K4ZnSb2 (potassium zinc antimonide) in #20
functional: r2SCAN meta-GGA
V/N: 39.2 Å³/atom

BiVSe4 (bismuth vanadium selenide) in #11, starting from the P21 structure
functional: DFT-LDA
E_f: -0.26 eV per atom

corundum vanadium trioxide
functional: DFT (PBEsol)
remark: doubtful
density of electronic states g(E) within roughly 0.2 eV on either side of the Fermi level: 0.304 states/eV per atom
degree of spin polarisation around E_F: 19.72 %

Pb2SnTiO6 in P4mm, +2.4% uniaxial strain along [110]
functional: DFT (PBE)
V/N: 13.9 Å³/atom

MgZnRh4O8 (magnesium zinc rhodium oxide) in #216
functional: HSE06@PBE
calculated minimum direct band gap: 2.541 eV

NbTi5O12 (niobium titanium oxide) in #12, (001) in-plane biaxial strain of -0.8%
functional: DFT (PBEsol)
distance from oxygen to the furthest atom in its first coordination sphere: 1.993 Å
lattice strain Δd/d_0 of the (001) planes: 0.566 %

hawleyite (cadmium(II) sulfide), under uniaxial strain of +3% in the [001] direction, other dimensions fixed
functional: DFT (PBEsol)
min. optical phonon freq. at Γ (imag. as negative): 219.8 cm^-1

HfSeTe in Cm, Cm order with 54% unlike pairs
functional: r2SCAN meta-GGA
remark: doubtful: it includes the strain energy of another functional's geometry
E_f: -1.24 eV per atom

3R-niobium disulphide
functional: SCAN
density of electronic states g(E) within roughly 0.2 eV on either side of the Fermi level: 0.829 states/eV per atom
mean Fermi velocity ⟨v_F⟩: 2.536 10⁵ m/s

gallium(III) nitride, (0001) in-plane biaxial strain of +4.5%
functional: Tersoff (force field)
V/N: 12.1 Å³/atom
measured: unstrained GaN (P63mc): volume = 11.52 Å³/atom (diffraction)

Co-Au compound Co3Au in #221
functional: PET-OMat-S (machine-learned potential)
V/N: 12.7 Å³/atom

KLiTaNbO6 in R3
functional: mBJ
calculated minimum direct band gap: 3.702 eV

Ti2PtS2Se4 in P3m1
functional: rev-vdW-DF2
V/N: 20.6 Å³/atom

Zr2GeSiO8 in #115, (100) in-plane biaxial strain of +3%
functional: DFT-LDA
remark: doubtful
harmonic average of the effective mass of holes over crystal directions: 2.165 mₑ

NbW2MoSe8 (niobium tungsten molybdenum selenide) in #25, uniaxial [001] strain of -2%
functional: GFN1-xTB (tight binding)
elastic strain energy: 3.392 meV/atom
applied uniaxial stress (σ > 0 for tension): -2.951 GPa

MnFe7B4 in Cmm2, +1.2% biaxial strain in the (001) plane
functional: MACE-MPA-0 (machine-learned potential)
elastic strain energy: 3.680 meV/atom
average of the two in-plane principal stresses (tension taken as positive): 5.371 GPa